DFT results

GGA-PBEsol predicts that BeHgZnTe<sub>3</sub> (space group Imm2) (remark: doubtful) has a direction-averaged optical dielectric constant of 10.32 and a directionally averaged long-wavelength refractive index of 3.213.
r2SCAN meta-GGA predicts that Ir<sub>2</sub>As<sub>2</sub>TeSe (space group P2<sub>1</sub>) has a direction-averaged optical dielectric constant of 16.37 and a directionally averaged long-wavelength refractive index of 4.046.
r2SCAN meta-GGA gives Mg<sub>4</sub>GeTe<sub>3</sub>S<sub>2</sub> (space group Cm) (remark: doubtful) a direction-averaged optical dielectric constant of 12.93 and a directionally averaged long-wavelength refractive index of 3.595.
GGA-PBEsol predicts that Ba4RhAsBrCl (space group P2/m) (+2% uniaxial strain along [010], other dimensions held) (remark: doubtful) has a direction-averaged optical dielectric constant of 7.272 and a directionally averaged long-wavelength refractive index of 2.697.
r2SCAN meta-GGA gives Ti2N2O (space group Cmc21) a direction-averaged optical dielectric constant of 5.517 and a directionally averaged long-wavelength refractive index of 2.349.
r2SCAN meta-GGA predicts that Ba3CaS4 (space group Cmmm) has a direction-averaged optical dielectric constant of 4.474 and a directionally averaged long-wavelength refractive index of 2.115.
r2SCAN meta-GGA predicts that SnO<sub>2</sub> (space group P1) has a direction-averaged optical dielectric constant of 2.365 and a directionally averaged long-wavelength refractive index of 1.538. Experimentally, SnO2 (P42/mnm) has an electronic permittivity of 4.05 (average over crystal directions). Experimentally, SnO2 (rutile, P42/mnm) has a refractive index of 1.9968 (tetragonal).
DFT-LDA gives SrCaTi<sub>2</sub>O<sub>6</sub> (space group R3) a direction-averaged optical dielectric constant of 4.769, a directionally averaged long-wavelength refractive index of 2.184 and a linear birefringence (e-ray index minus o-ray index) of -0.242.
r2SCAN meta-GGA predicts that Ca3Al2GaSi2NbO14 (space group C2) has a direction-averaged optical dielectric constant of 3.222 and a directionally averaged long-wavelength refractive index of 1.795.
DFT-LDA predicts that Lu2Ge2O7 (space group C2/m) has a direction-averaged optical dielectric constant of 3.557 and a directionally averaged long-wavelength refractive index of 1.886.
r2SCAN meta-GGA predicts that La<sub>5</sub>Lu<sub>3</sub>O<sub>12</sub> (space group Pm) has a direction-averaged optical dielectric constant of 4.652 and a directionally averaged long-wavelength refractive index of 2.157.
GGA-PBEsol predicts that B<sub>5</sub>P<sub>2</sub>AsBi<sub>2</sub> (space group C2) has a direction-averaged optical dielectric constant of 12.77 and a directionally averaged long-wavelength refractive index of 3.573.
r²SCAN+D3(BJ)-ATM predicts that LaYSc<sub>2</sub>Ge<sub>2</sub>O<sub>10</sub> (space group C2) has a direction-averaged optical dielectric constant of 3.825 and a directionally averaged long-wavelength refractive index of 1.956.
r2SCAN meta-GGA gives Ti<sub>4</sub>Pt<sub>4</sub>In<sub>2</sub>BiSb (space group I-4) (uniaxially strained by +4.5% along [110], zero transverse strain) (remark: doubtful) a direction-averaged optical dielectric constant of 21.38 and a directionally averaged long-wavelength refractive index of 4.624.
GGA-PBEsol predicts that Na<sub>2</sub>Mg<sub>2</sub>PSb (space group P4mm) (remark: doubtful) has a direction-averaged optical dielectric constant of 8.412 and a directionally averaged long-wavelength refractive index of 2.900.
r2SCAN meta-GGA predicts that Li<sub>2</sub>CaPbBr<sub>6</sub> (space group R3) has a direction-averaged optical dielectric constant of 3.607, a directionally averaged long-wavelength refractive index of 1.899 and a linear birefringence (e-ray index minus o-ray index) of -0.023.